Simulation summary

* orthorhombic VIr: DFT-HSE06 (remark: in its own antiferromagnetic order) magnetic moment 0.0 μB per atom
* barium manganese antimonide (BaMn₂Sb₂) (I4/mmm): MS2 (remark: in its own antiferromagnetic order) magnetic moment 0.0 μB per atom
* manganese oxide (Mn₂O₃) (Pbca): BEEF-vdW (remark: in its own antiferromagnetic order) magnetic moment 0.0 μB per atom
* Eu₂O₂(SO₄) (C2/c): vdW-DF3-opt2 magnetic moment 1.3 μB per atom
* half-Heusler MnPtSn (F-43m): rev-vdW-DF2 magnetic moment 1.2 μB per atom; vs expt.: net moment = 1.14 μB/atom
* HfRh₃ intermetallic (Pm-3m): optB88-vdW magnetic moment 0.0 μB per atom
* Ce₆Si₄S₁₇ (P-1): PBE+D3 magnetic moment 0.1 μB per atom
* iron molybdenum oxide (Fe₂Mo₃O₈) (P6₃mc): BEEF-vdW (remark: in its own antiferromagnetic order) magnetic moment 0.0 μB per atom